With HSE, we obtain for Nb$_{2}$SbO$_{7}$F (Cmmm) (biaxial ε$_{∥}$ = +3%, (001) plane) a theoretical smallest direct gap of 3.197 eV, an energy relative to the unstrained cell of 34.55 meV/atom and a mean in-plane stress, positive in tension of 14.68 GPa.
With B1WC, we obtain for ordered Sc$_{0.5}$Ga$_{0.5}$YN$_{2}$ (Cmmm) a theoretical smallest direct gap of 1.628 eV.
With HSEsol, we obtain for Sr$_{2}$PbB$_{3}$P$_{3}$O$_{15}$ (C2) a theoretical smallest direct gap of 6.723 eV.
Calculations on C$_{6}$H$_{10}$Br$_{2}$HgN$_{2}$S$_{4}$ (P-1) (under 1.5 GPa) with PBEsol+D3(BJ) yield a theoretical smallest direct gap of 2.882 eV.
Experimentally, MgTe (F-43m) at ambient pressure has a band gap of 3.5 eV (quoted in the Experimental column of Table 1). With B3PW91, we obtain for zinc-blende MgTe (under 3 GPa) a theoretical smallest direct gap of 4.001 eV.
With QSGW, we obtain for Li2O (P42/mnm) a theoretical smallest direct gap of 7.634 eV.
Calculations on ordered SrZr$_{0.5}$Hf$_{0.5}$O$_{3}$ (P2$_{1}$/c) with MS1 yield a theoretical smallest direct gap of 4.400 eV.
With HSE, we obtain for Ti2MoS2Se4 (P3m1) a theoretical smallest direct gap of 1.290 eV.
Calculations on Cs2ZnSnTeSe3 (Cm) with HSE yield a theoretical smallest direct gap of 2.498 eV and a hole mass (harmonic mean over directions) of 0.632 m_e.
With GGA-PBEsol, we obtain for ordered LiLuPdSn$_{0.5}$Si$_{0.5}$ (R3m) (at the lattice parameters of Li$_{2}$Lu$_{2}$Pd$_{2}$SiGe) a theoretical smallest direct gap of 1.057 eV.
With HSE06+D3(BJ), we obtain for C$_{16}$H$_{10}$HgN$_{4}$O$_{2}$ (P-1) (under 2 GPa) a theoretical smallest direct gap of 2.424 eV and a hole mass (harmonic mean over directions) of 1.399 m_e.
With HSE, we obtain for In$_{4}$Al$_{2}$P$_{3}$Sb$_{2}$As (R3) (biaxial ε$_{∥}$ = -2.25%, (10-10) plane) a theoretical smallest direct gap of 0.465 eV, an energy relative to the unstrained cell of 10.68 meV/atom and a mean in-plane stress, positive in tension of -2.775 GPa.
In experiments on Al2Se3 (defect wurtzite, P63mc) at ambient pressure, the band gap is 3.1 eV (300 K). With evGW0@PBEsol, we obtain for Al$_{2}$Se$_{3}$ (Pna2$_{1}$) (under 1.5 GPa) a theoretical smallest direct gap of 1.764 eV.
With DD-r2SCANH, we obtain for C$_{29}$H$_{23}$OP (Cc) (under 0.5 GPa) a theoretical smallest direct gap of 5.869 eV.
Calculations on TiGeSeTe$_{3}$ (Cmc2$_{1}$) (at the lattice parameters of ZrGeSeTe$_{3}$) with rev-vdW-DF2 yield a theoretical smallest direct gap of 0.325 eV.
Calculations on Sr2AsBr (R-3m, rhombohedral) (in the Sr2AsCl lattice) with HISS yield a theoretical smallest direct gap of 2.428 eV, a hole mass (harmonic mean over directions) of 0.652 m_e, a shear modulus (Hill average) of 22.73 GPa, a Young's modulus (Hill average) of 56.96 GPa, an elastic constant C11 of 76.08 GPa and an elastic constant C12 of 23.35 GPa.
Calculations on C$_{10}$H$_{8}$N$_{2}$S$_{2}$ (P2$_{1}$/c) with r2SCAN+rVV10 yield a theoretical smallest direct gap of 3.184 eV.
Calculations on CsPbBr3 (P4/mbm) (-3% uniaxial strain along [001]) with B3LYP yield a theoretical smallest direct gap of 3.173 eV.
When unstrained Ba2WO5 (Pnma) is measured, the band gap is 3.9 eV (powder, UV-vis diffuse reflectance). With r²SCAN, we obtain for Ba2WO5 (Pnma) (+0.75% shear strain between [001] and [100]) a theoretical smallest direct gap of 3.263 eV.
When PbCO3 (Pnma) at ambient pressure is measured, the band gap is 4.4 eV. Calculations on PbCO3 (Pmmn) (at 2 GPa) with DFT-LDA yield a theoretical smallest direct gap of 3.538 eV.
With GW (G0W0 from PBE), we obtain for ordered MgS$_{0.5}$Se$_{0.25}$Te$_{0.25}$ (P3m1) (biaxial ε$_{∥}$ = +2%, (0001) plane) a theoretical smallest direct gap of 2.930 eV.
Calculations on C10H6Se2 (P-1) (at 0.5 GPa) with HSE06+D3 yield a theoretical smallest direct gap of 3.131 eV.
Calculations on In$_{3}$Ga$_{2}$BP$_{6}$ (P3m1) with HSE yield a theoretical smallest direct gap of 0.635 eV.
With PBE0, we obtain for YLu$_{2}$TaO$_{7}$ (Cmcm) a theoretical smallest direct gap of 5.801 eV.